CoPt2Ni3Si6 in P4mm, +1% uniaxial strain along [110] / DFT (r2SCAN) / reflectance at 589 nm 51.26 % / refractive index at 589 nm 3.482 / extinction coefficient at 589 nm 2.914 / refractive index at 193 nm 1.999 / extinction coefficient at 193 nm 2.483
K2LiP in Cmcm / DFT (PBEsol) / density 1.730 g/cm³ / mean distance to the nearest neighbour 2.846 Å / lattice constant a 9.789 Å / lattice constant b 7.861 Å / lattice constant c 5.793 Å / mean distance from the P site to its 2 nearest neighbours 2.406 Å
AgGaTe2 in Amm2 / DFT (r2SCAN) / volume 31.2 Å³ per atom [experimental value: AgGaTe2 (I-42d): volume = 29.51 Å³/atom (diffraction)]
CuMn2O4 in Fd-3m, spins parallel / DFT (LDA) / density of states within about 0.4 eV of the Fermi level 0.386 states/eV per atom / spin polarisation near the Fermi level -90.79 % / largest spin moment on one atom 2.277 μB
Zr3Pt2Si4 in C2/m, #12, biaxially strained by +0.75% in the (010) plane / TASK / reflectance at 589 nm 52.44 % / refractive index at 589 nm 3.459 / extinction coefficient at 589 nm 3.035 / refractive index at 193 nm 2.006 / extinction coefficient at 193 nm 2.143
DyAgSe2 in R-3m, #166 / AM05+U (remark: doubtful: the run may have ended in a false, metastable or unconverged electronic or spin state) / calculated band gap 0.00 eV
HgInPS in R3m, #160, same cell size and shape as HgInPSe / PBEsol+D3(BJ) / calculated band gap 0.00 eV
alpha-CsReO4 / DFT (PBEsol) / lattice constant a 5.908 Å / lattice constant c 14.65 Å / density 4.976 g/cm³ [experimental value: CsReO4 (orthorhombic H0_4, Pnma): density = 4.99 g/cm³]
AuCu3Sn4 in C2/m, #12 / DFT (r2SCAN) / lattice constant a 12.58 Å / lattice constant b 4.221 Å / lattice constant c 7.256 Å / density 9.079 g/cm³ / mean distance to the nearest neighbour 2.606 Å / β of the conventional cell 125.0 °
Zr5Co in Cmmm, #65 / DFT (r2SCAN) / density of states within about 0.2 eV of the Fermi level 1.184 states/eV per atom
ordered In0.8Al0.2P0.6Sb0.4 in I-4m2, #119 / vdW-DF2 / bulk modulus 40 GPa
YInSe3 in R3m / PET-OMAD-S+D3(BJ) (machine-learned potential) / lowest optical phonon at the zone centre (negative if imaginary) 34.33 cm⁻¹
CrRu2 in C2/m, #12, biaxially strained by +1.2% in the (001) plane / PET-OMat-S (machine-learned potential) / energy relative to the unstrained cell 5.264 meV/atom / mean in-plane stress, positive in tension 5.315 GPa
MnFe3PdPt5 in Pmm2, #25 / DFT (r2SCAN) (remark: not the ground state) / lowest optical phonon at the zone centre (negative if imaginary) 41.91 cm⁻¹
Cu2ZnGeS4 in Ama2, #40, biaxially strained by +0.75% in the (100) plane / PET-OMat-S (machine-learned potential) / energy relative to the unstrained cell 0.490 meV/atom / mean in-plane stress, positive in tension 0.547 GPa
WNi3 in P63/mmc, #194 / DFT (r2SCAN) / density of states within about 0.2 eV of the Fermi level 0.916 states/eV per atom